Experimentally, unstrained Sr2PbO4 (Pbam) has a volume of 15.47 Å³/atom (diffraction). PET-OMat-S (machine-learned potential) predicts that Sr2PbO4 (space group No. 55) (-1.5% uniaxial strain along [100]) has a V/N of 16 Å3/atom.
As measured, WP (Pnma) at ambient pressure has a volume of 14.39 Å³/atom (diffraction). GGA-PBEsol gives WP (space group No. 194) (at 2.5 GPa, started as NiAs type) a V/N of 14 Å3/atom.
PBE+D3 predicts that MgCu (space group P4mm) has a V/N of 15 Å3/atom.
LDA predicts that Pb4SnS4Te (space group No. 160) has a V/N of 26 Å3/atom.
In the lab, HfGeO4 (I41/a) shows a volume of 10.34 Å³/atom (diffraction). LAK gives HfGeO4 (space group R-3m) a V/N of 10 Å3/atom.
GGA-PBE gives TmNiIn3Al (space group No. 107) a V/N of 21 Å3/atom.
Measurements on Sr2CrO4 (Pna21) find a volume of 14.80 Å³/atom (diffraction). PET-OMat-S (machine-learned potential) gives K2NiF4-type Sr2CrO4 a V/N of 13 Å3/atom.
PET-OMat-S (machine-learned potential) gives Si6CGe5 (space group No. 156) a V/N of 20 Å3/atom.
Experiment gives CO2 (Pa-3) a volume of 14.82 Å³/atom (150 K, diffraction). r²SCAN gives alpha-cristobalite-like CO2 a V/N of 8 Å3/atom.
In the lab, unstrained WO3 (P21/c) shows a volume of 13.22 Å³/atom (diffraction). MACE-MPA-0 (machine-learned potential) gives ReO3-type WO3 (-1% uniaxial strain along [110]) a V/N of 14 Å3/atom.
GGA-PBE gives TaSiC2 (space group No. 156) a V/N of 12 Å3/atom.
LDA predicts that In2TeS (space group No. 40) (at 6 GPa) has a V/N of 23 Å3/atom.
r2SCAN+rVV10 predicts that Li2PbNb2O7 (space group No. 139) has a V/N of 12 Å3/atom.
In the lab, InSb (F-43m) shows a volume of 34.12 Å³/atom (diffraction). GGA-PBE predicts that rock-salt InSb (space group Fm-3m) has a V/N of 29 Å3/atom.
GGA-PBE predicts that Ti2V2Si3Ge (space group No. 25) (+1.5% uniaxial strain along [001]) has a V/N of 14 Å3/atom.
rigid-ion Morse (force field) predicts that ZrTiO4 (space group No. 119) (+1% biaxial strain in the (001) plane) has a V/N of 13 Å3/atom.
PET-MAD-S 1.6 (machine-learned potential) predicts that HfZrGe2O8 (space group No. 82) (+0.5% uniaxial strain along [110]) has a V/N of 10 Å3/atom.
PET-OMat-S (machine-learned potential) gives PbAl2ZrO6 (space group No. 121) (at 5 GPa) a V/N of 10 Å3/atom.
PBE+D3(BJ) gives Zn2PBr (space group No. 160) a V/N of 23 Å3/atom.
GGA-PBEsol gives InScAl2S6 (space group No. 8) a V/N of 20 Å3/atom.
GGA-PBE predicts that Mg2Zn3O5 (space group Cm) has a V/N of 12 Å3/atom.
GGA-PBEsol gives TiRuNiPt (space group No. 99) a V/N of 14 Å3/atom.
Measurements on CuCl (P63mc) find a volume of 21.25 Å³/atom (diffraction). PBE+D3(BJ) gives CuCl (space group No. 221) a V/N of 16 Å3/atom.
GGA-PBEsol predicts that Ta3MoO6 (space group No. 146) (-0.5% uniaxial strain along [0001]) has a V/N of 11 Å3/atom.
rigid-ion Morse (force field) predicts that Sr2ZrTiO6 (space group No. 38) (remark: doubtful) has a V/N of 13 Å3/atom.
GGA-PBE gives Cd5Se2Te3 (space group No. 160) a V/N of 34 Å3/atom.
Experimentally, LiPtGa2 (Fm-3m) has a volume of 13.87 Å³/atom (diffraction). SevenNet-l3i5 (machine-learned potential) gives LiPtGa2 (space group Fm-3m) a V/N of 15 Å3/atom.
MACE-MPA-0 (machine-learned potential) predicts that CdZnO2 (space group No. 8) (-1.5% biaxial strain in the (001) plane) has a V/N of 14 Å3/atom.
In the lab, Au2Pb (Fd-3m) shows a volume of 20.75 Å³/atom (diffraction). MACE-MPA-0 (machine-learned potential) gives Au2Pb (space group No. 227) a V/N of 22 Å3/atom.
GGA-PBE predicts that MgGeZn2O4 (space group No. 8) has a V/N of 13 Å3/atom.
SevenNet-0 (machine-learned potential) predicts that Ru6Ir (space group No. 164) (-0.8% biaxial strain in the (10-10) plane) has a V/N of 14 Å3/atom.
GGA-PBE predicts that NdCo4Si2 (space group No. 136) has a V/N of 14 Å3/atom.